First-principles data

Calculations on MgHgS₂ (magnesium mercury sulfide) [P3m1] with DD-r2SCANH yield a calculated bandgap energy of 2.16 eV.
Calculations on Sc₃In₂N₅ (scandium indium nitride) [Immm] (-1.5% biaxial strain in the (100) plane) with DFT (PBEsol) yield a strain energy of 7.239 meV atom⁻¹ and a mean in-plane stress σ∥ (positive = tensile) of -6.722 GPa.
Calculations on LiBaCoH₆ (lithium barium cobalt hydride) [F-43m] with r2SCAN-L yield a mean atomic volume of 11.4 Å³/atom.
Calculations on Ni₂In intermetallic [P-3m1] with rSCAN (remark: doubtful: it includes the strain energy of another functional's geometry) yield a relative energy vs. the P63/mmc polymorph of -27.77 meV atom⁻¹.
Calculations on YTiCu₆ intermetallic [Pmm2] with SevenNet-l3i5 (machine-learned potential) (remark: without LO-TO splitting) yield a highest-frequency Γ mode without LO–TO splitting of 253 1/cm.
Calculations on LiGaS₂ (lithium gallium sulfide) [I-42d] with r2SCAN meta-GGA (remark: without LO-TO splitting) yield a highest-frequency Γ mode without LO–TO splitting of 380 1/cm.
With HSE06@PBE, we obtain for alpha-GaF₃ a calculated bandgap energy of 7.32 eV. When it is measured, the band gap is 9.6 eV (rhombohedral).
Calculations on Sr₂Cu₂ZnO₂Se₂ [I4/mmm] with WC yield a calculated bandgap energy of 0.65 eV. In the lab, it shows a band gap of 2.16 eV (powder, diffuse reflectance).
With r2SCAN meta-GGA, we obtain for Ba₆NiAu intermetallic [P-31c] a C33 of 28.09 GPa, a C44 of 6.64 GPa, a Hill-averaged Poisson ratio of 0.259, a longitudinal wave speed cL in a polycrystal of 2.256 km s⁻¹, a S-wave velocity of the polycrystalline material of 1.287 km s⁻¹ and an elastic-constant Debye temperature TD of 114.8 K.
Calculations on KH₃Cu₂S₂O₁₀ [C2/m] with DFT (PBEsol) yield a maximum local spin moment of 0.651 μB.
Calculations on Ge3Sn3Se5Te [C2/m] with DFT (PBEsol) yield a mean atomic volume of 24.8 Å³/atom.
With DFT (PBEsol), we obtain for GeSb₂Se₂Te₂ [R-3m] (remark: without LO-TO splitting) a highest-frequency Γ mode without LO–TO splitting of 171 1/cm.